Q: What does DFT (PBE) give for the tantalum vanadium carbide Ta<sub>5</sub>VC<sub>6</sub> (Pmmm, No. 47)?
A: The formation enthalpy is -0.61 eV atom⁻¹.

Q: What does LAK give for the scandium arsenide ScAs (Fm-3m, No. 225) (lattice fixed to that of ScP)?
A: The density of electronic states g(E) within roughly 0.2 eV on either side of the Fermi level is 0.104 states/eV per atom.

Q: What does DFT (PBEsol) give for the tantalum niobium nitride TaNbN<sub>2</sub> (P-6m2, No. 187)?
A: The cell length a is 2.930 Å, the c-axis length is 17.19 Å, the D<sub>calc</sub> is 11.77 g/cc and the average nearest-neighbor distance is 2.214 Å.

Q: What does GLLB-SC give for InGa2P3 (Cmc21) (+2% uniaxial strain along [100])?
A: The theoretical energy gap is 1.86 eV.

Task: estimate the DFT (PBE) result for the lanthanum iron aluminum oxide La<sub>2</sub>FeAlO<sub>6</sub> (P4/mmm, No. 123) (P = 4 GPa) (remark: doubtful).
Answer: magnetic moment per atom 0.25 Bohr magnetons per atom

Q: What does DFT (PBEsol) give for the zirconium titanium oxide ZrTiO<sub>4</sub> (Pc, No. 7) (+0.75% uniaxial strain parallel to [100]) (remark: doubtful)?
A: The hole effective mass m<sub>h</sub>* harmonically averaged over directions is 2.743 m0.

Q: What does SCAN give for the vanadium germanide VGe<sub>3</sub> (Pm-3n, No. 223) (+0.8% uniaxial strain parallel to [111])?
A: The density of electronic states g(E) within roughly 0.2 eV on either side of the Fermi level is 0.513 states/eV per atom, the spin polarization near the Fermi level is -5.62 % and the highest spin magnetic moment among all atomic sites is 1.842 μ_B.

Q: What does rev-vdW-DF2 give for intermetallic CuZr (Cmcm, No. 63) (biaxial ε<sub>∥</sub> = +3%, (100) plane)?
A: The V/N is 17.9 Å^3/atom.

Task: estimate the DFT (PBEsol) result for TaNiGeSi (Pm).
Answer: D<sub>calc</sub> 9.851 g/cc, average nearest-neighbor distance 2.427 Å, cell length a 6.021 Å, b 2.930 Å, c-axis length 6.507 Å and interaxial angle β in the conventional cell 91.52 degrees

Task: estimate the DFT (PBE) result for Sn<sub>6</sub>SiO<sub>8</sub> (P6<sub>3</sub>mc, No. 186) (-1% uniaxial strain parallel to [0001]).
Answer: cell length a 7.423 Å, c-axis length 11.94 Å, D<sub>calc</sub> 5.063 g/cc, average nearest-neighbor distance 1.956 Å, minimum first-shell coordination distance d<sub>min</sub> of Sn 2.091 Å and d<sub>max</sub> from Sn to its first coordination shell 2.116 Å
Experiment gives unstrained Sn6SiO8 (P63mc) a = 7.374, c = 11.96 Å (diffraction).

Task: estimate the DFT (PBEsol) result for the cesium lanthanum molybdenum oxide CsLaMoO<sub>5</sub> (P4/nmm, No. 129) (P = 9 GPa) (remark: doubtful).
Answer: hole effective mass m<sub>h</sub>* harmonically averaged over directions 2.501 m0

Task: estimate the rev-vdW-DF2 result for the silver gallium oxide AgGaO<sub>2</sub> (R3m, No. 160).
Answer: theoretical energy gap 0.00 eV
As measured, AgGaO2 (R-3m) has an optical gap of 2.38 eV (optical onset).

Q: What does DFT-LDA give for Ti2Ni2AlSb (R3m)?
A: The theoretical energy gap is 0.51 eV.

Q: What does PBE+D3(BJ) give for PtSTe (P-6m2, No. 187) (lattice fixed to that of WSTe)?
A: The theoretical energy gap is 0.00 eV.

Task: estimate the EAM (force field) result for hcp Ru (biaxial ε<sub>∥</sub> = +2%, (0001) plane).
Answer: frequency of the lowest Γ-point optical mode (negative values denote imaginary frequencies) 192.5 cm-1

Task: estimate the PET-OMAD-S+D3(BJ) (machine-learned potential) result for SiSe<sub>2</sub> (Ibam, No. 72) (-3.6% uniaxial strain parallel to [001]).
Answer: total energy per atom referenced to zero strain 8.841 meV atom⁻¹ and axial stress under uniaxial loading (tensile positive) -3.067 GPa

Q: What does PET-OMat-S (machine-learned potential) give for intermetallic WNb (Pm-3m, No. 221)?
A: The incompressibility is 227 GPa.

Q: What does BLYP+D3 give for InAl2Bi3 (P3m1) (remark: doubtful: the k-mesh, or the interpolation on it, may be too coarse)?
A: The polycrystalline shear wave velocity is 1.639 km s⁻¹ and the elastic Debye temperature θ<sub>D</sub> is 165.4 K.

Q: What does vdW-DF-cx give for the magnesium zinc oxide MgZnO<sub>2</sub> (R3m, No. 160)?
A: The V/N is 12.2 Å^3/atom.

Q: What does revPBE give for intermetallic Li<sub>2</sub>Pt (P6<sub>3</sub>/mmc, No. 194)?
A: The density of electronic states g(E) within roughly 0.2 eV on either side of the Fermi level is 0.150 states/eV per atom.

Task: estimate the RPBE result for the hafnium zirconium titanium sulfide Hf<sub>2</sub>ZrTiS<sub>8</sub> (I-42m, No. 121).
Answer: theoretical minimum vertical band gap 0.799 eV

Q: What does rev-vdW-DF2 give for PbSnSeTe (R3m, No. 160) (-1.2% uniaxial strain parallel to [0001])?
A: The total energy per atom referenced to zero strain is 0.575 meV atom⁻¹ and the axial stress under uniaxial loading (tensile positive) is -0.508 GPa.

Task: estimate the DFT-LDA result for YAl3O6 (R3) (-1.2% uniaxial strain along [0001]).
Answer: cell length a 4.991 Å, c-axis length 12.87 Å, D<sub>calc</sub> 4.769 g/cc, average nearest-neighbor distance 1.886 Å, minimum first-shell coordination distance d<sub>min</sub> of Y 2.129 Å and d<sub>max</sub> from Y to its first coordination shell 2.129 Å

Task: estimate the DFT (PBE) result for TiHf<sub>2</sub>SiO<sub>8</sub> (Cmm2, No. 35) (biaxial ε<sub>∥</sub> = +2%, (100) plane).
Answer: average in-plane normal stress (+ tensile, − compressive) 10.10 GPa

Q: What does PET-OMat-S (machine-learned potential) give for the gold scandium telluride AuScTe<sub>2</sub> (P-3m1, No. 164)?
A: The formation enthalpy is -0.68 eV atom⁻¹.

Task: estimate the mBJ result for the yttrium oxide Y<sub>2</sub>O<sub>3</sub> (Ia-3, No. 206) (lattice fixed to that of In<sub>2</sub>O<sub>3</sub>).
Answer: m<sub>e</sub>* 0.96 m0

Task: estimate the DFT (PBEsol) result for a sheet of VOBr (remark: doubtful).
Answer: highest spin magnetic moment among all atomic sites 1.477 μ_B

Q: What does DFT (PBE) give for BaSrHf2O6 (Imm2, #44)?
A: The formation enthalpy is -3.40 eV atom⁻¹.

Task: estimate the DFT (PBEsol) result for Bi<sub>2</sub>O<sub>2</sub>Se (I4/mmm, No. 139).
Answer: formation enthalpy -1.03 eV atom⁻¹
When it is measured, the formation enthalpy is -438 kJ/mol, or -0.907 eV per atom (give or take 0.035, at 298 K, from decomposition pressures).

Task: estimate the DFT (PBEsol) result for the copper indium gallium selenide Cu<sub>3</sub>In<sub>2</sub>GaSe<sub>6</sub> (P-4m2, No. 115).
Answer: cell length a 4.043 Å, c-axis length 17.07 Å, D<sub>calc</sub> 5.734 g/cc, average nearest-neighbor distance 2.432 Å, minimum first-shell coordination distance d<sub>min</sub> of Se 2.385 Å and d<sub>max</sub> from Se to its first coordination shell 2.609 Å

Task: estimate the PBE+rVV10L result for the chromium molybdenum oxide Cr<sub>2</sub>MoO<sub>9</sub> (Cmmm, No. 65) (remark: doubtful: it includes the strain energy of another functional's geometry).
Answer: formation enthalpy -1.46 eV atom⁻¹

Task: estimate the DFT (PBEsol) result for Y<sub>2</sub>NP (R-3m, No. 166) (-0.8% uniaxial strain parallel to [1-100]).
Answer: density of electronic states g(E) within roughly 0.2 eV on either side of the Fermi level 0.140 states/eV per atom, total energy per atom referenced to zero strain 0.576 meV atom⁻¹ and axial stress under uniaxial loading (tensile positive) -1.234 GPa